Calculations on NiCu3 in Cmmm with PBE yield a N(E) within ~0.2 eV of E_F of 0.528 states/eV per atom and an average v_F of 4.766 10⁵ m/s. Calculations on FeRhNi2 in Fm-3m with PBE (remark: doubtful: a missing or small moment may come from starting with too little spin, or none) yield an E_f of 0.29 eV/atom. Calculations on zirconium germanate (ZrGeO4) in Cmmm with HSEsol yield a calculated direct band gap of 3.011 eV. Calculations on Cd1 Co1 O2 in R-3m (-1.2% biaxial strain in the (11-20) plane) with MACE-MPA-0 (machine-learned potential) yield a volume per atom of 11.7 Å³/atom. With HSE06@PBE, we obtain for B6P in R-3m a calculated direct band gap of 3.479 eV. With SevenNet-0 (machine-learned potential), we obtain for a sheet of Ge1 Pt3 Se4 an E_f of 0.06 eV/atom. With PBEsol, we obtain for a sheet of InGaSe2 a lowest q = 0 optical phonon frequency ν_opt (minus sign if imaginary) of 44.34 cm^-1. With PBE, we obtain for Al2 Au3 Pd3 in R-3m a volume per atom of 16.9 Å³/atom. Calculations on Mg3 O4 Sn1 in Cmmm with r2SCAN yield a calculated E_gap of 0.52 eV. Experiment gives unstrained AlAs (zinc blende, F-43m) a highest zone-centre phonon of 363 cm⁻¹ (Raman). With PBE, we obtain for zinc-blende AlAs in F-43m (+3% shear strain between [001] and [110]) (remark: without LO-TO splitting) an ω_max(Γ) of 350 cm^-1. With PBEsol, we obtain for cesium tetrachlorochromate(II) (Cs2CrCl4) in I4/mmm (+2% biaxial strain in the (001) plane) a volume per atom of 30.7 Å³/atom. Calculations on C1 Nb1 Pb1 Sn1 in P3m1 with PET-OMat-S (machine-learned potential) yield an E_f of 0.66 eV/atom. Measurements on unstrained ZnO (P63mc) find a highest zone-centre phonon of 551.7 cm⁻¹ (single crystal, 10 K, inelastic neutron scattering). Calculations on zinc oxide (ZnO) in F-43m (+3% uniaxial strain along [111], other dimensions held) with PET-OMat-S (machine-learned potential) (remark: without LO-TO splitting) yield an ω_max(Γ) of 342 cm^-1. Calculations on MnZrO3 in R3c with PBE+U yield a cell length a of 5.453 Å and a cell length c of 14.60 Å. With PET-MAD-S 1.6 (machine-learned potential), we obtain for BaHg2CTe in P3m1 (remark: without LO-TO splitting) an ω_max(Γ) of 408 cm^-1. With HSE06, we obtain for a sheet of Bi2 Ge1 Te4 (+0.5% biaxial strain in its plane) (remark: doubtful) a CBM depth below vacuum of 4.16 eV. With revPBE, we obtain for nickel titanate (NiTiO3) in R3c a calculated E_gap of 1.20 eV. Calculations on Au4InSb in R3 with PET-OMat-S (machine-learned potential) yield a volume per atom of 20.8 Å³/atom. Calculations on Mo1 N4 Nb1 Ti2 in P2/m with rev-vdW-DF2 yield a N(E) within ~0.2 eV of E_F of 0.468 states/eV per atom. In the lab, BaF2 (Fm-3m) shows a static permittivity of 7.359 (fluorite, 298 K). Calculations on fluorite-type barium fluoride with PBE yield a static k value of 8.3. With LDA, we obtain for CuAu-ordered Ga2PAs in P-4m2 a volume per atom of 21.2 Å³/atom. With PBE, we obtain for Ga1 In1 N3 Y1 in C2/m (on the lattice of YInAlN3) a calculated E_gap of 0.79 eV. With PET-MAD-S 1.6 (machine-learned potential), we obtain for PdAuSn6Bi2 in P2 (+1.2% biaxial strain in the (100) plane) a volume per atom of 26.4 Å³/atom. Experimentally, CsH (Pm-3m) has a bulk modulus of 14.2 GPa (8-coordinate, high-pressure phase). With SevenNet-0 (machine-learned potential), we obtain for CsH in Pm-3m a K_0 of 21 GPa. With r2SCAN, we obtain for C1 N5 Ti6 in C2/m (+2% biaxial strain in the (100) plane) a N(E) within ~0.4 eV of E_F of 0.360 states/eV per atom, a strain energy per atom of 13.55 meV atom⁻¹ and an average in-plane stress (tensile positive) of 11.27 GPa. Calculations on SnSi3O8 in Cmmm with PBE+U yield a calculated direct band gap of 3.053 eV. When SnO2 (P42/mnm) is measured, the band gap is 3.6 eV (bulk). Calculations on fluorite-type tin dioxide with PBE yield a calculated direct band gap of 1.527 eV. With PBEsol, we obtain for In2GaAl2P5 in R3m (+0.5% biaxial strain in the (10-10) plane) a volume per atom of 22.4 Å³/atom. Calculations on CaCl2-type vanadium dioxide in Pnnm with SCAN yield a N(E) within ~0.4 eV of E_F of 0.443 states/eV per atom, an electron spin polarization in an energy window around E_F of 99.40 % and a maximum local spin moment of 1.107 Bohr magnetons. Calculations on SrRuO3 in Cmcm with LDA (remark: doubtful: it includes the strain energy of another functional's geometry) yield an E_f of -2.19 eV/atom. With PBE, we obtain for Ge1 Ni1 Pt3 Si3 in Pm a shortest Ge–neighbor distance in the first coordination shell of 2.453 Å and a d_max from Ge to its first coordination shell of 2.815 Å. With r2SCAN, we obtain for In1 Sn2 in P2 (remark: doubtful) a N(E) within ~0.4 eV of E_F of 0.480 states/eV per atom.